Simulation summary

[GGA-PBEsol] Pb2W (#180), under biaxial strain of -1% in the (0001) plane: density of states N(E) averaged over approximately E_F ± 0.2 eV = 0.595 states/eV per atom, elastic strain energy = 1.809 meV/atom, average in-plane stress (tensile positive) = -1.564 GPa
[PBE+rVV10L] Ta2N (#141): density of states N(E) averaged over approximately E_F ± 0.2 eV = 0.392 states/eV per atom
[DFT-LDA] PtHfSe4 (#12) (remark: doubtful): density of states N(E) averaged over approximately E_F ± 0.2 eV = 0.173 states/eV per atom
[r²SCAN] Pt4ZrSr (#216): density of states N(E) averaged over approximately E_F ± 0.2 eV = 0.410 states/eV per atom
[LDA (VWN)] RuZrSr2O6 (#12): density of states N(E) averaged over approximately E_F ± 0.2 eV = 0.303 states/eV per atom, spin polarization near the Fermi level = -81.11 %, max. atomic spin moment m_s = 1.231 μB
[r²SCAN] L21 InCu2Lu: density of states N(E) averaged over approximately E_F ± 0.2 eV = 0.322 states/eV per atom, mean magnitude of the group velocity on the Fermi surface = 7.550 10⁵ m/s
[PBE+SOC] ReTiS4, 2D slab: density of states N(E) averaged over approximately E_F ± 0.2 eV = 0.307 states/eV per atom
[PBE+D3(BJ)] Ti3S5Se (#156): density of states N(E) averaged over approximately E_F ± 0.2 eV = 0.206 states/eV per atom, G_Hill = 34.09 GPa, Hill Young's modulus E_H = 81.58 GPa, C11 = 140.1 GPa, C12 = 27.84 GPa, C13 = 13.18 GPa
[GGA-PBE] ordered TiSi0.75Ge0.25 (#10): density of states N(E) averaged over approximately E_F ± 0.2 eV = 0.534 states/eV per atom
[GGA-PBE] HfN (#194): density of states N(E) averaged over approximately E_F ± 0.2 eV = 0.256 states/eV per atom, mean magnitude of the group velocity on the Fermi surface = 4.995 10⁵ m/s
[revTPSS] beta′-RuTa, under biaxial strain of -1% in the (110) plane: density of states N(E) averaged over approximately E_F ± 0.2 eV = 0.972 states/eV per atom, mean magnitude of the group velocity on the Fermi surface = 4.934 10⁵ m/s, elastic strain energy = 3.226 meV/atom, average in-plane stress (tensile positive) = -3.404 GPa
[GGA-PBE] MnGe (#198), under biaxial strain of +0.75% in the (001) plane: density of states N(E) averaged over approximately E_F ± 0.2 eV = 0.387 states/eV per atom, spin polarization near the Fermi level = -37.88 %, max. atomic spin moment m_s = 2.332 μB; vs lab value: unstrained MnGe (B20, P213): ordered moment = 1.81 μB (for Mn, neutron powder diffraction)
[GGA-PBE] NiAs-type MoN: density of states N(E) averaged over approximately E_F ± 0.2 eV = 0.461 states/eV per atom, mean magnitude of the group velocity on the Fermi surface = 6.992 10⁵ m/s
[GGA-PBEsol] Al2Mg2Sr (#8): density of states N(E) averaged over approximately E_F ± 0.2 eV = 0.420 states/eV per atom
[PBE+SOC] ordered Mg0.5Cd0.5 (#156), under biaxial strain of +4.5% in the (0001) plane (remark: doubtful: the k-mesh, or the interpolation on it, may be too coarse): density of states N(E) averaged over approximately E_F ± 0.2 eV = 0.400 states/eV per atom
[GGA-PBEsol] TaNiAl2 (I4/mmm), on the lattice of TaNiGa2: density of states N(E) averaged over approximately E_F ± 0.2 eV = 0.984 states/eV per atom, mean magnitude of the group velocity on the Fermi surface = 2.330 10⁵ m/s, max. atomic spin moment m_s = 0.000 μB
[DFT-LDA] ordered SnS0.5Se1.5 (#156), at the lattice parameters of W2SSe3: density of states N(E) averaged over approximately E_F ± 0.2 eV = 0.516 states/eV per atom
[GGA-PBE] WSnYbO6 (#99): density of states N(E) averaged over approximately E_F ± 0.2 eV = 0.648 states/eV per atom
[GGA-PBE] BiInNi2 (#99): density of states N(E) averaged over approximately E_F ± 0.2 eV = 0.435 states/eV per atom, mean magnitude of the group velocity on the Fermi surface = 5.164 10⁵ m/s
[DFT-LDA] NbBiSr2O6 (#123): density of states N(E) averaged over approximately E_F ± 0.2 eV = 0.117 states/eV per atom
[GGA-PBE] NbHf2TiSi4 (#47): density of states N(E) averaged over approximately E_F ± 0.2 eV = 0.516 states/eV per atom
[AM05] rutile VO2 (P42/mnm), at 6 GPa: density of states N(E) averaged over approximately E_F ± 0.2 eV = 0.525 states/eV per atom, spin polarization near the Fermi level = 69.24 %, max. atomic spin moment m_s = 0.984 μB
[GGA-PBE] rock-salt InSe: density of states N(E) averaged over approximately E_F ± 0.2 eV = 0.520 states/eV per atom, mean magnitude of the group velocity on the Fermi surface = 8.070 10⁵ m/s
[GGA-PBE] HfZrVN3 (Imm2), +2% biaxial strain in the (001) plane, other dimensions held: density of states N(E) averaged over approximately E_F ± 0.2 eV = 0.423 states/eV per atom, spin polarization near the Fermi level = 26.64 %, max. atomic spin moment m_s = 1.602 μB